Computed values

Calculations on monoclinic TiRuO4 in P21/c with r2SCAN+U yield a bulk modulus of 252 GPa.
With r2SCAN, we obtain for triclinic Gd3Y13O23 in P1 a bulk modulus of 140 GPa.
Calculations on Sc4Fe2NiBe in R-3m with PBEsol yield a bulk modulus of 97 GPa.
With r2SCAN+U, we obtain for FeF3 in P63/mmc a bulk modulus of 52 GPa. Measurements on FeF3 (R-3c) find a bulk modulus of 12 GPa (powder, high-pressure energy-dispersive X-ray diffraction).
Calculations on triclinic MnFeF5 in P-1 with r2SCAN+U yield a bulk modulus of 62 GPa.
With r2SCAN, we obtain for cubic CsK2As in Fm-3m a bulk modulus of 16 GPa.
With r2SCAN, we obtain for hexagonal YMn3Au2 in P6/mmm a bulk modulus of 95 GPa.
Calculations on YNi2 in Fd-3m with r2SCAN yield a bulk modulus of 129 GPa.